According to r2SCAN, RuGe (Pnma) has a cell length a of 5.929 Å, a b lattice parameter of 3.074 Å, a unit cell dimension c of 6.463 Å, a crystallographic density D_x of 9.794 g cm⁻³ and an average nearest-neighbor distance of 2.496 Å. According to r2SCAN, TaW3Cu2 (Cmmm) (+1.5% uniaxial strain along [010]) has a cell length a of 3.233 Å, a b lattice parameter of 4.338 Å, a unit cell dimension c of 12.85 Å, a crystallographic density D_x of 15.84 g cm⁻³, an average nearest-neighbor distance of 2.645 Å and a smallest first-neighbour distance of copper of 2.620 Å. At the r2SCAN level, Rh5Cu2 (Immm) (-2.4% uniaxial strain along [001]) shows a cell length a of 2.689 Å, a b lattice parameter of 3.779 Å, a unit cell dimension c of 18.02 Å, a crystallographic density D_x of 11.64 g cm⁻³, an average nearest-neighbor distance of 2.562 Å and a smallest first-neighbour distance of rhodium of 2.560 Å. At the HSE06 level, In2S3 (R-3c) (+1.5% uniaxial strain along [0001]) shows a cell length a of 6.560 Å, a unit cell dimension c of 17.93 Å, a crystallographic density D_x of 4.858 g cm⁻³, an average nearest-neighbor distance of 2.564 Å, a smallest first-neighbour distance of sulfur of 2.564 Å and a maximum first-shell bond length around sulfur of 2.711 Å. When unstrained In2S3 (R-3c) is measured, a = 6.561, c = 17.57 Å (diffraction). When unstrained In2S3 (β, I41/amd) is measured, the density is 4.63 g/cm³ (300 K). At the r2SCAN level, GeSi13 (Cm) (+0.8% uniaxial strain along [010]) shows a cell length a of 16.76 Å, a b lattice parameter of 3.889 Å, a unit cell dimension c of 9.433 Å, a crystallographic density D_x of 2.548 g cm⁻³, an average nearest-neighbor distance of 2.357 Å and a smallest first-neighbour distance of germanium of 2.393 Å. At the PBEsol level, Gd3SbO3 (C2/m) (at 10 GPa) (remark: not the ground state) shows a cell length a of 12.69 Å, a b lattice parameter of 3.838 Å, a unit cell dimension c of 11.33 Å, a crystallographic density D_x of 8.866 g cm⁻³, an average nearest-neighbor distance of 2.309 Å and a smallest first-neighbour distance of gadolinium of 2.150 Å. Measurements on Gd3SbO3 (C2/m) find a = 13.272, b = 3.897, c = 11.878 Å (293 K, X-ray diffraction, on the paper's own axes). According to r2SCAN, Y2NiPdAs2 (Pmc21) (+1.6% uniaxial strain along [010]) has a cell length a of 4.122 Å, a b lattice parameter of 7.351 Å, a unit cell dimension c of 7.597 Å, a crystallographic density D_x of 7.108 g cm⁻³, an average nearest-neighbor distance of 2.584 Å and a smallest first-neighbour distance of nickel of 2.340 Å. At the PBEsol level, antiferrodistortive strontium titanium oxide (-3% biaxial strain in the (001) plane) shows a cell length a of 5.331 Å, a unit cell dimension c of 8.000 Å, a crystallographic density D_x of 5.360 g cm⁻³, an average nearest-neighbor distance of 2.055 Å, a smallest first-neighbour distance of strontium of 2.548 Å and a maximum first-shell bond length around strontium of 2.966 Å. When unstrained SrTiO3 (isometric, Pm-3m) is measured, the density is 5.13 g/cm³ (single crystal). When unstrained SrTiO3 (tetragonal, I4/mcm) is measured, a = 5.51, c = 7.798 Å (below 105 K). At the r2SCAN level, Ag3Zn6Ga2BO12 (I222) shows a cell length a of 4.822 Å, a b lattice parameter of 8.236 Å, a unit cell dimension c of 14.35 Å, a crystallographic density D_x of 6.166 g cm⁻³, an average nearest-neighbor distance of 1.866 Å and a smallest first-neighbour distance of zinc of 1.982 Å. At the r2SCAN level, LaY2ScP4 (Imma) (-0.75% biaxial strain in the (001) plane) shows a cell length a of 8.019 Å, a b lattice parameter of 11.33 Å, a unit cell dimension c of 8.119 Å, a crystallographic density D_x of 4.373 g cm⁻³, an average nearest-neighbor distance of 2.811 Å and a smallest first-neighbour distance of scandium of 2.833 Å. At the r2SCAN level, PdCo3Ni4Ge4 (P3m1) (remark: doubtful: the cells may be in different spin or electronic states, so their differences needn't come from the stated change) shows a cell length a of 3.971 Å, a unit cell dimension c of 10.64 Å, a crystallographic density D_x of 9.241 g cm⁻³ and an average nearest-neighbor distance of 2.367 Å. According to r2SCAN, HfZrTi2V2Ru2 (P-4m2) has a cell length a of 4.536 Å, a unit cell dimension c of 6.426 Å, a crystallographic density D_x of 8.410 g cm⁻³ and an average nearest-neighbor distance of 2.765 Å.